DFT results

Crystal & Symmetry & Case & Functional & Remark & Calculated lowest direct bandgap [eV] & experimental value \\
\hline
cubic lead hafnate & - & P = 4 GPa & HSE06@PBE & - & 3.532 & PbHfO3 (perovskite, Pbam) at ambient pressure: band gap = 3.4 eV (optical measurement) \\
ordered In$_{0.25}$Ga$_{0.75}$N & P3m1 & -3% [0001] uniaxial strain & DFT-PBEsol & - & 0.883 & In0.25Ga0.75N (alloy, wurtzite, P63mc): band gap = 2.71 eV (film, spectroscopic ellipsometry) \\
InSbSe$_2$Te & R3m & (0001) in-plane biaxial strain of -2% & PBEsol+D3 & doubtful: the gap is so narrow that the bands may be crossed or inverted & 0.145 & - \\
Ga5AlP6 & P3m1 & - & DFT-PBEsol & - & 1.374 & - \\
Au$_3$Rb$_3$Sb$_2$ & R$\bar{3}$m & -2.25% [0001] uniaxial strain & TASK & - & 2.250 & - \\
strontium aluminum niobate & P4/mmm & lattice fixed to that of Sr$_2$FeNbO$_6$ & DFT-HSE06 & - & 2.407 & - \\
HfSiO4 & Cmmm & - & optB88-vdW & - & 1.790 & - \\
cadmium tin phosphide & P$\bar{4}$m2 & P = 2 GPa & HSEsol & - & 0.642 & CdSnP2 (chalcopyrite, I-42d) at ambient pressure: band gap = 1.17 eV (298 K, direct) \\